Calculated properties

1. Ba2MgInZn2Ga4 (space group C222), -1% biaxial strain in the (001) plane: r2SCAN strain energy 1.535 meV/atom, ⟨σ∥⟩ (tension positive) -1.054 GPa
2. orthorhombic MgSiN2 (space group Pna21), +1.6% biaxial strain in the (001) plane: r2SCAN (remark: without LO-TO splitting) highest Γ-point phonon frequency 958 cm^-1 [experimental value: unstrained MgSiN2 (wurtzite-derived orthorhombic, Pna21): highest zone-centre phonon = 1026 cm⁻¹ (powder, Raman)]
3. Ga2Te5 (space group I4/m), -2.4% biaxial strain in the (001) plane: PBEsol strain energy 7.210 meV/atom, ⟨σ∥⟩ (tension positive) -1.615 GPa
4. Y6Si3TeS2 (space group C2/m): PBEsol bulk modulus B0 79 GPa
5. CaCu2SiTe4 (space group I-42m): HLE16 average ε∞ 6.747, orientationally averaged refractive index in the long-wavelength limit 2.598
6. LaNbO4 (space group I41/a), -1.5% uniaxial strain along [001]: HISS+SOC calculated lowest direct band-gap energy E_dir 6.629 eV [experimental value: unstrained LaNbO4 (monoclinic fergusonite, C2/c): band gap = 4.35 eV (powder, UV-vis diffuse reflectance)]
7. Zr2AgCu (space group P4mm): LAK cell volume per atom 19.9 Å^3/atom
8. TiV3 (space group P4/nmm): WC density of electronic states g(E) within roughly 0.2 eV on either side of the Fermi level 1.719 states/eV per atom
9. SrCa2O3 (space group P-3m1): HSE06 calculated VBM–CBM gap 4.96 eV
10. Sb2Se2Te (space group R-3m), -1% uniaxial strain along [11-20]: rVV10 strain energy 0.515 meV/atom, axial stress under uniaxial loading (tensile positive) -0.554 GPa
11. CuCNTe (space group R3m): HSEsol calculated lowest direct band-gap energy E_dir 2.507 eV
12. KAlGeO4 (space group I-4): AFQMC cohesive energy 5.277 eV atom⁻¹
13. Ru3Al2Si (space group Cmmm): optB88-vdW density of electronic states g(E) within roughly 0.2 eV on either side of the Fermi level 0.580 states/eV per atom
14. Zr4AuGe (space group I422): LDA ΔEf -0.59 eV atom⁻¹
15. YWO4 (space group Cmmm): PBEsol lowest q = 0 optical phonon frequency ν_opt (minus sign if imaginary) 47.96 cm^-1
16. NbV2Au3 (space group P4/mmm): MACE-MPA-0 (machine-learned potential) cell volume per atom 16.5 Å^3/atom
17. ZrMoSe3Te (space group P3m1), +1% (0001) biaxial strain: r2SCAN+rVV10 (remark: without LO-TO splitting) highest Γ-point phonon frequency 322 cm^-1
18. InHgBi2P2 (space group Pm): LDA ΔEf 0.10 eV atom⁻¹
19. ScZr2N3 (space group Immm): PET-MAD-S 1.6 (machine-learned potential) (remark: without LO-TO splitting) highest Γ-point phonon frequency 507 cm^-1
20. CdHg2Se2Te (space group Imm2), same cell size and shape as MgHg2Se2Te: HSE06 calculated lowest direct band-gap energy E_dir 0.321 eV
21. MnSnN2 (space group I-42d), same cell size and shape as ZnSnN2: PBEsol lowest q = 0 optical phonon frequency ν_opt (minus sign if imaginary) 125.3 cm^-1
22. ScGaCu2O4 (space group P-3m1), 1/1 superlattice: MS0 cell volume per atom 12.0 Å^3/atom
23. NaNbO3 (space group P4mm): LDA cell volume per atom 12.1 Å^3/atom [experimental value: NaNbO3 (Pbcm): volume = 11.92 Å³/atom (diffraction)]
24. MoNbCSn (space group P-3m1): r2SCAN+SOC density of electronic states g(E) within roughly 0.2 eV on either side of the Fermi level 0.547 states/eV per atom